EuBiW2O9 (Pnma): calculated and measured properties

### Volume
| source | value | notes |
|---|---|---|
| optB88-vdW | 14.32 Å³/atom | calculated |
| r2SCAN | 14.09 Å³/atom | calculated |
| r2SCANh | 14 Å³/atom | calculated |
| revPBE | 15.07 Å³/atom | calculated |
| HSEsol | 13.69 Å³/atom | calculated |
| B3LYP | 14.59 Å³/atom | calculated |
| revPBE+D3 | 14.3 Å³/atom | calculated |
| r2SCAN0 | 13.88 Å³/atom | calculated |
| LDA | 13.49 Å³/atom | calculated |
| PBEsol | 13.95 Å³/atom | calculated |
| PBE0 | 14.1 Å³/atom | calculated |
| PBE | 14.6 Å³/atom | calculated |
| HSE06 | 14.11 Å³/atom | calculated |
| BLYP | 15.15 Å³/atom | calculated |
| measured | 13.99 Å³/atom | 293 K, diffraction |